Calculated properties

crystal  space group  system  functional  remark  result  measured
MoWS4  P-6m2  -  LAK  -  calculated maximum gap around the Fermi energy 0.993 eV; calculated HOMO-LUMO gap 0.993 eV  MoWS4 (alloy, P63/mmc): band gap 1.4 eV (photoluminescence at ambient conditions)
NpOSe  P4/nmm  (100) facet, 3.8 Å film  SevenNet-0 (machine-learned potential)  -  surface energy 0.6 J m-2  -
Ga2NiO4  I41/amd  Pb(Ga) defect, 1 in 8  r2SCAN meta-GGA  -  M_tot per cell 7.209 μ_B  -
AlPd4Ca2Ge3  P-4m2  Pb(Al) defect, 1 in 4  AM05  -  density of states N(E) averaged over approximately EF ± 0.4 eV 0.505 states/eV per atom  -
Ni3B  P1  Co(Ni) defect (next to 3 B and 10 Ni), 1 in 24  DFT (PBEsol)  doubtful: the cells may differ in a second way, such as a distortion that only some of them made, so their differences needn't come from the stated change  density of states N(E) averaged over approximately EF ± 0.4 eV 0.862 states/eV per atom; spin polarization P close to the Fermi level -3.11 %; M_tot per cell 0.678 μ_B; largest local spin magnetic moment μ_spin 0.487 μ_B  -
Rb3K2AgSb2  R-3m  -  MACE-MPA-0 (machine-learned potential)  -  volume 40 Å³/atom  -
SnHgCa2  Fm-3m  (110) facet, 10.7 Å film  r2SCAN meta-GGA  -  electron affinity χ 3.2 eV  -
PtScMg  Pnma  (001) facet, 16.5 Å film  DFT-LDA  -  work function 3.6 eV  -